Compound; Space group; System; Functional; Remark; Result; lab value
ZnPbGe4N2; P-6m2; -; r2SCAN+rVV10; -; "unit-cell edge length a 3.075 angstrom; unit-cell edge length c 17.19 angstrom; ρ 6.973 g/cm3; mean nearest-neighbor separation 2.356 angstrom"; -
GdCdAsO; P4/nmm; -; PBEsol; -; "unit-cell edge length a 4.080 angstrom; unit-cell edge length c 8.976 angstrom; ρ 8.015 g/cm3; mean nearest-neighbor separation 2.522 angstrom; shortest Gd–X distance (X in the first shell) 2.298 angstrom; maximum first-shell Gd–neighbour separation r_max 2.298 angstrom"; -
HfAuZn4; P6/mmm; under uniaxial strain of -0.8% in the [0001] direction; r2SCAN; -; "unit-cell edge length a 4.316 angstrom; unit-cell edge length c 5.832 angstrom; ρ 11.24 g/cm3; mean nearest-neighbor separation 2.624 angstrom; shortest Zn–X distance (X in the first shell) 2.492 angstrom; maximum first-shell Zn–neighbour separation r_max 2.492 angstrom"; -
Pd4PtSe; C2/m; -; r2SCAN; -; "unit-cell edge length a 9.215 angstrom; unit cell dimension b 4.381 angstrom; unit-cell edge length c 5.437 angstrom; ρ 12.58 g/cm3; mean nearest-neighbor separation 2.563 angstrom; β (conventional cell) 122.7 deg"; -
Na2InBiBr6; R3; -; r2SCAN; -; "unit-cell edge length a 7.539 angstrom; unit-cell edge length c 20.60 angstrom; ρ 4.173 g/cm3; mean nearest-neighbor separation 2.928 angstrom"; -
platinum ditelluride (PtTe2); P-3m1; -; r2SCAN+D3(BJ); -; "unit-cell edge length a 4.041 angstrom; unit-cell edge length c 5.244 angstrom; ρ 10.08 g/cm3; mean nearest-neighbor separation 2.700 angstrom; minimum Pt–neighbor distance d_min 2.700 angstrom"; a = 4, c = 5.19 Å (hexagonal), density 10.16 g/cm³ (moncheite)
Au8AgSn2; C2/m; -; PBEsol; -; "unit-cell edge length a 15.26 angstrom; unit cell dimension b 4.130 angstrom; unit-cell edge length c 6.532 angstrom; ρ 16.02 g/cm3; mean nearest-neighbor separation 2.868 angstrom; β (conventional cell) 104.7 deg"; -
MnCo2InN; P4/mmm; -; PBEsol; -; "unit-cell edge length a 3.834 angstrom; unit-cell edge length c 3.800 angstrom; ρ 8.965 g/cm3; mean nearest-neighbor separation 2.067 angstrom; shortest N–X distance (X in the first shell) 1.900 angstrom; maximum first-shell N–neighbour separation r_max 1.917 angstrom"; -
C14H8Fe2N6O4S4; P-1; at 8 GPa; HSE06+D3; -; "unit-cell edge length a 7.206 angstrom; unit cell dimension b 7.882 angstrom; unit-cell edge length c 7.858 angstrom; ρ 2.499 g/cm3; mean nearest-neighbor separation 1.253 angstrom; shortest Fe–X distance (X in the first shell) 1.730 angstrom"; C14H8Fe2N6O4S4 (P-1): a = 7.395, b = 8.274, c = 9.153 Å (single crystal, 273 K, single-crystal X-ray diffraction, on the paper's own axes)
InH3; R-3c; at 10 GPa; r2SCAN; -; "unit-cell edge length a 4.477 angstrom; unit-cell edge length c 12.66 angstrom; ρ 5.341 g/cm3; mean nearest-neighbor separation 1.884 angstrom; mean bond length between the In site and its 6 nearest neighbours 1.884 angstrom"; -
BaTiRuO6; P-31m; -; r2SCAN; -; "unit-cell edge length a 5.265 angstrom; unit-cell edge length c 11.07 angstrom; ρ 4.776 g/cm3; mean nearest-neighbor separation 2.002 angstrom; shortest Ru–X distance (X in the first shell) 1.919 angstrom; maximum first-shell Ru–neighbour separation r_max 1.919 angstrom"; -
4H-Ge; P63/mmc; -; r2SCAN; -; "unit-cell edge length a 4.005 angstrom; unit-cell edge length c 13.15 angstrom; ρ 5.283 g/cm3; mean nearest-neighbor separation 2.453 angstrom; shortest Ge–X distance (X in the first shell) 2.451 angstrom; maximum first-shell Ge–neighbour separation r_max 2.475 angstrom"; "a = 3.99, c = 13.107 Å (4-layer polytype, powder X-ray diffraction refinement); Ge (cubic, Fd-3m): density 5.33 g/cm³ (298 K)"
Ti3Si4C7; R3m; -; r2SCAN; -; "unit-cell edge length a 3.165 angstrom; unit-cell edge length c 55.66 angstrom; ρ 3.507 g/cm3; mean nearest-neighbor separation 1.927 angstrom; shortest C–X distance (X in the first shell) 1.883 angstrom; maximum first-shell C–neighbour separation r_max 2.086 angstrom"; -
ordered In0.2Ga0.8P0.8Sb0.2; Imm2; -2% (001) biaxial strain; HSE06; -; "unit-cell edge length a 3.910 angstrom; unit cell dimension b 19.82 angstrom; unit-cell edge length c 5.748 angstrom; ρ 4.768 g/cm3; mean nearest-neighbor separation 2.397 angstrom; shortest Sb–X distance (X in the first shell) 2.595 angstrom"; -
LiLu2NbO6; P21/c; -; PBEsol; -; "unit-cell edge length a 5.225 angstrom; unit cell dimension b 5.507 angstrom; unit-cell edge length c 9.280 angstrom; ρ 7.944 g/cm3; mean nearest-neighbor separation 2.023 angstrom; β (conventional cell) 121.3 deg"; -
ordered KPbAs0.5Sb0.25P0.25; Cm; -; r2SCAN; -; "unit-cell edge length a 26.14 angstrom; unit cell dimension b 4.341 angstrom; unit-cell edge length c 7.529 angstrom; ρ 5.221 g/cm3; mean nearest-neighbor separation 2.962 angstrom; β (conventional cell) 106.5 deg"; -
ordered Sn0.75Ge0.25Se; R3m; -; r2SCAN; -; "unit-cell edge length a 8.411 angstrom; unit-cell edge length c 10.62 angstrom; ρ 5.702 g/cm3; mean nearest-neighbor separation 2.730 angstrom; shortest Ge–X distance (X in the first shell) 2.612 angstrom; maximum first-shell Ge–neighbour separation r_max 2.612 angstrom"; -
Mn3Cr5Fe3Si5; R3m; -1.5% (0001) biaxial strain; r2SCAN; doubtful; "unit-cell edge length a 7.990 angstrom; unit-cell edge length c 10.04 angstrom; ρ 6.578 g/cm3; mean nearest-neighbor separation 2.415 angstrom; shortest Si–X distance (X in the first shell) 2.352 angstrom; maximum first-shell Si–neighbour separation r_max 2.912 angstrom"; -
cubic spinel cadmium indate; -; -; HSE06; -; "unit-cell edge length a 9.210 angstrom; ρ 6.904 g/cm3; mean nearest-neighbor separation 2.189 angstrom; shortest O–X distance (X in the first shell) 2.186 angstrom; maximum first-shell O–neighbour separation r_max 2.209 angstrom"; a = 9.115 Å (spinel), density 6.92 g/cm³ (spinel, powder)
PbTi2SiO6; Fm-3m; P = 8 GPa; r2SCAN; -; "unit-cell edge length a 7.695 angstrom; ρ 6.225 g/cm3; mean nearest-neighbor separation 2.083 angstrom; mean bond length between the Si site and its 12 nearest neighbours 2.721 angstrom"; -
Y3ScO6; R3; under uniaxial strain of -1.6% in the [0001] direction; HSE06; -; "unit-cell edge length a 5.678 angstrom; unit-cell edge length c 14.57 angstrom; ρ 4.994 g/cm3; mean nearest-neighbor separation 2.159 angstrom; shortest Sc–X distance (X in the first shell) 2.098 angstrom; maximum first-shell Sc–neighbour separation r_max 2.181 angstrom"; -
Zr3O; P6322; -0.5% (0001) biaxial strain; r2SCAN; -; "unit-cell edge length a 5.624 angstrom; unit-cell edge length c 5.217 angstrom; ρ 6.733 g/cm3; mean nearest-neighbor separation 2.270 angstrom; shortest O–X distance (X in the first shell) 2.270 angstrom; maximum first-shell O–neighbour separation r_max 2.270 angstrom"; Zr3O (P6322): a = 5.617, c = 5.185 Å (powder, doped, neutron diffraction)
C10H8Cl2CuI2N2; P-1; -; r2SCAN+D3(BJ); -; "unit-cell edge length a 4.037 angstrom; unit cell dimension b 8.369 angstrom; unit-cell edge length c 10.06 angstrom; ρ 2.701 g/cm3; mean nearest-neighbor separation 1.341 angstrom; shortest C–X distance (X in the first shell) 1.080 angstrom"; a = 4.01, b = 8.489, c = 10.14 Å (single crystal, 120 K, single-crystal X-ray diffraction, on the paper's own axes)
C5FeO5; C2/c; P = 2 GPa; HSE06+D3; -; "unit-cell edge length a 11.23 angstrom; unit cell dimension b 6.463 angstrom; unit-cell edge length c 8.845 angstrom; ρ 2.136 g/cm3; mean nearest-neighbor separation 1.201 angstrom; shortest C–X distance (X in the first shell) 1.140 angstrom"; C5FeO5 (C2/c): a = 11.71, b = 6.8, c = 9.28 Å (X-ray diffraction, on the paper's own axes)
cobalt(III) selenide (Co2Se3); P21/m; under uniaxial strain of +0.5% in the [001] direction; r2SCAN; -; "unit-cell edge length a 6.129 angstrom; unit cell dimension b 3.491 angstrom; unit-cell edge length c 8.323 angstrom; ρ 6.796 g/cm3; mean nearest-neighbor separation 2.348 angstrom; shortest Co–X distance (X in the first shell) 2.325 angstrom"; -
Cd2OSe; I-42d; P = 8 GPa; HSE06; doubtful: two programs disagree under PBEsol; "unit-cell edge length a 5.523 angstrom; unit-cell edge length c 10.46 angstrom"; -
PtPd3Ni2Si3; Amm2; +1.5% (001) biaxial strain; r2SCAN; -; "unit-cell edge length a 3.629 angstrom; unit cell dimension b 10.71 angstrom; unit-cell edge length c 6.180 angstrom; ρ 9.902 g/cm3; mean nearest-neighbor separation 2.363 angstrom; shortest Pd–X distance (X in the first shell) 2.358 angstrom"; -
ordered Sc2MnFeSi1.5Ge0.5; Pm; -; r2SCAN; -; "unit-cell edge length a 6.676 angstrom; unit cell dimension b 3.826 angstrom; unit-cell edge length c 7.675 angstrom; ρ 4.729 g/cm3; mean nearest-neighbor separation 2.572 angstrom; β (conventional cell) 90.31 deg"; -
La2Sc4As2S; Cm; -1.6% (001) biaxial strain; r2SCAN; -; "unit-cell edge length a 12.23 angstrom; unit cell dimension b 3.807 angstrom; unit-cell edge length c 9.204 angstrom; ρ 4.964 g/cm3; mean nearest-neighbor separation 2.710 angstrom; shortest Sc–X distance (X in the first shell) 2.542 angstrom"; -
HfZr2S2Se4; P3m1; -; r2SCAN+D3(BJ); -; "unit-cell edge length a 3.731 angstrom; unit-cell edge length c 18.22 angstrom; ρ 5.604 g/cm3; mean nearest-neighbor separation 2.624 angstrom"; -
MnFePt4Ga2; P4/mmm; -; PBEsol; -; "unit-cell edge length a 3.929 angstrom; unit-cell edge length c 7.301 angstrom; ρ 15.18 g/cm3; mean nearest-neighbor separation 2.680 angstrom"; -
PuPt2Si2; P4/nmm; +1.5% (001) biaxial strain; PBEsol; not the ground state; "unit-cell edge length a 4.242 angstrom; unit-cell edge length c 9.614 angstrom; ρ 13.26 g/cm3; mean nearest-neighbor separation 2.559 angstrom; shortest Pu–X distance (X in the first shell) 3.158 angstrom; maximum first-shell Pu–neighbour separation r_max 3.253 angstrom"; -